{"compound": "KInP2S7", "space_group": "C2", "method": "HSE06@PBE", "calculated band gap E_g [eV]": 3.12}
{"compound": "InGaSb2", "space_group": "P3m1", "system": "shear strain of +1.8% between the [1-100] and [0001] directions", "method": "PBEsol", "E(ε) − E(0) [meV atom⁻¹]": 0.606, "tangential stress [GPa]": 0.343}
{"compound": "delta-WN", "space_group": "P-6m2", "measured": "WN (phase not stated): Young's modulus = 390 GPa (single crystal)", "method": "CHGNet 0.3.0 (machine-learned potential)", "VRH shear modulus G [GPa]": 72.18, "modulus of elasticity (Hill average) [GPa]": 202.2, "C11 [GPa]": 408.7, "C12 [GPa]": 265.2, "C13 [GPa]": 310.2, "C33 [GPa]": 521.3}
{"compound": "ScInZn2Al2O8", "space_group": "Pm", "system": "at 3 GPa", "method": "r2SCAN", "remark": "doubtful", "hole conductivity effective mass (directional harmonic mean) [mₑ]": 1.888}
{"compound": "Rb2AgInCl6 double perovskite", "method": "PBEsol", "lowest optical phonon frequency at Γ (imaginary shown as negative) [cm^-1]": -45.45, "signed birefringence (n_ε − n_ω)": 0.000}
{"compound": "LaC6", "space_group": "P63/mmc", "method": "MACE-MPA-0 (machine-learned potential)", "bulk elastic modulus [GPa]": 206}
{"compound": "MgAl2ZrO6", "space_group": "R32", "method": "PBE", "ρ [g/cm^3]": 4.536, "average nearest-neighbor distance [Å]": 1.927, "unit-cell edge length a [Å]": 5.154, "lattice parameter c [Å]": 12.68, "average distance from the Mg site to its 12 nearest neighbors [Å]": 2.612}
{"compound": "CoPd3SiGe3", "space_group": "Pm", "method": "PBEsol", "density of electronic states g(E) within roughly 0.2 eV on either side of the Fermi level [states/eV per atom]": 0.292}
{"compound": "strontium titanate", "space_group": "R3m", "measured": "SrTiO3 (perovskite): band gap = 3.2 eV (approximate value)", "method": "GW (G0W0@PBE)", "calculated band gap E_g [eV]": 3.45}
{"compound": "Y2TaAsO8", "space_group": "Cm", "method": "PBE", "formation enthalpy [eV per atom]": -2.66}
{"compound": "herzenbergite (tin monosulfide)", "system": "+1.2% equibiaxial strain in (100)", "measured": "unstrained SnS (orthorhombic, Pnma): band gap = 1.07 eV (ceramic)", "method": "HSE06@PBE", "calculated band gap E_g [eV]": 1.57}
{"compound": "Lu3InGaN5", "space_group": "R3m", "method": "r2SCAN+rVV10", "hole conductivity effective mass (directional harmonic mean) [mₑ]": 0.657}
{"compound": "Zn3Ge2", "space_group": "P4/mbm", "system": "at 8 GPa", "method": "PBEsol", "density of electronic states g(E) within roughly 0.2 eV on either side of the Fermi level [states/eV per atom]": 0.358}
{"compound": "Zr3Mn3Bi2", "space_group": "R32", "method": "SevenNet-0 (machine-learned potential)", "formation enthalpy [eV per atom]": 0.07}
{"compound": "Li4V3Mn3O12", "space_group": "F222", "method": "r2SCAN", "magnetization M [μB per atom]": 0.73}
{"compound": "Sr2HfRuO6", "space_group": "P4/mcc", "method": "PBE", "volume [Å³ per atom]": 13.2}
{"compound": "Y3ScIn2N6", "space_group": "Pmmm", "method": "LDA", "calculated minimum direct band gap [eV]": 0.330}
{"compound": "manganese titanate-II", "system": "+1.5% equibiaxial strain in (0001)", "method": "r2SCAN", "magnetization M [μB per atom]": 0.00}
{"compound": "Zr4CN3", "space_group": "Pm-3m", "system": "(001) biaxial strain, ε_∥ = +2.4%, ε_⊥ = 0", "method": "PET-MAD-S 1.6 (machine-learned potential)", "E(ε) − E(0) [meV atom⁻¹]": 23.11, "half-trace of the in-plane stress tensor (compression negative) [GPa]": 11.93}
{"compound": "defect chalcopyrite mercury gallium selenide", "system": "uniaxial [001] strain of +1.5%, laterally clamped", "measured": "unstrained HgGa2Se4 (I-4): band gap = 1.95 eV (300 K, unpolarized, optical absorption)", "method": "HSE06@PBE", "calculated band gap E_g [eV]": 1.77}
{"compound": "chromium oxybromide", "system": "2D form, biaxially strained in plane by -1.5%", "method": "PBEsol", "average nearest-neighbor distance [Å]": 2.110, "distance between the outermost atomic planes [Å]": 5.384, "shortest Br nearest-neighbour distance [Å]": 2.447, "longest Br bond length in the first coordination shell [Å]": 2.447}
{"compound": "CaNiV3O8", "space_group": "R-3m", "method": "PBE+U", "formation enthalpy [eV per atom]": -2.41}
{"compound": "CsCl-type VRu", "system": "-1% equibiaxial strain in (001)", "method": "r2SCAN", "density of electronic states g(E) within roughly 0.2 eV on either side of the Fermi level [states/eV per atom]": 1.506, "mean magnitude of the group velocity on the Fermi surface [10⁵ m/s]": 3.180, "E(ε) − E(0) [meV atom⁻¹]": 2.643, "half-trace of the in-plane stress tensor (compression negative) [GPa]": -3.168}
{"compound": "Zn2SSe", "space_group": "P-4m2", "system": "-1.5% equibiaxial strain in (110)", "method": "PBE", "lattice strain Δd/d_0 of the (110) planes [%]": 1.702}